Calculated properties

Ti2Ag (I4/mmm, tetragonal) | HISS | wavenumber of the lowest-lying optical phonon at the Brillouin zone centre (negative if imaginary): 129.9 cm-1
Ag2GeS3 (Cmc21, orthorhombic) | DD-RSH-CAM | computed E_gap: 2.0 eV; vs experimental value: optical gap = 2.04 eV (extrapolated as for an indirect gap, at an unstated temperature, by diffuse reflectance, on a polycrystalline sample)